SbPO₄ [Cmcm, No. 63] by HSE → density 4.230 g/cm³, mean nearest-neighbour (NN) spacing 1.634 Å, length of lattice vector a 6.852 Å, lattice parameter b 6.653 Å, c-axis lattice parameter 7.466 Å; vs experiment: SbPO4 (P21/m): density 4.45 g/cm³ (X-ray density)
Al₂CO [I-42d, No. 122] by MACE-MPA-0 (machine-learned potential) → bulk modulus B 155 GPa
Ca₂RhAgN (calcium rhodium silver nitride) [P4/mmm, No. 123] by r²SCAN+D3(BJ)-ATM → average DOS within approximately ±0.2 eV of the Fermi level 0.401 states/eV per atom
intermetallic TaWNi [Ima2, No. 46] by optB86b-vdW → average DOS within approximately ±0.4 eV of the Fermi level 0.871 states/eV per atom, W₂Ni–Ta₂Ni mixing energy (I4/mcm endmembers as reference) -15.21 meV per atom
Sr2IrZn [R3m] by HSE (remark: doubtful) → mean Fermi velocity ⟨vF⟩ 5.308 10⁵ m/s
Sr₂OTe [P4/nmm, No. 129] by r²SCAN → length of lattice vector a 4.783 Å, c-axis lattice parameter 9.528 Å, density 4.858 g/cm³, mean nearest-neighbour (NN) spacing 2.656 Å
AlB4N5 [R3m] by LAK (remark: doubtful: it includes the strain energy of another functional's geometry) → ΔEf -1.1 eV per atom
AcKSe2 [R-3m], -3% biaxial strain in the (0001) plane by r²SCAN → lowest Γ-point phonon frequency excluding acoustic modes (imaginary reported as negative) 88.46 1/cm, direction-averaged optical dielectric constant 4.557, polarization-averaged long-wavelength refractive index 2.135, signed birefringence (nε − nω) -0.222
InGa3Al4As8 [R3m] by GGA-PBEsol → bulk modulus B 68 GPa
NbRu2Al [Fm-3m] by r²SCAN+SOC → mean atomic volume 15 A^3/atom; vs experiment: volume 14.43 Å³/atom (diffraction)
ScAlB2N4 [Pm] by r²SCAN → calculated band-gap energy 2.6 eV
8H-ZnS [P63mc], -1.2% biaxial strain in the (10-10) plane by HISS → calculated band-gap energy 4.0 eV; vs experiment: unstrained ZnS (8H, P63mc): band gap 3.83 eV
LaCuAl [Imm2] by PET-OMat-S (machine-learned potential) → Debye temperature ΘD from the average sound velocity 205.8 K
BaPb₂F₆ (barium lead fluoride) [Immm, No. 71] by DD-r²SCANH → calculated band-gap energy 7.6 eV
Sr₂MgI₆ (strontium magnesium iodide) [C2/m, No. 12] by rVV10 → bulk modulus B 15 GPa
Tl2HSI [P4mm] by HSE (remark: without LO-TO splitting) → ω_max(Γ) 2697 1/cm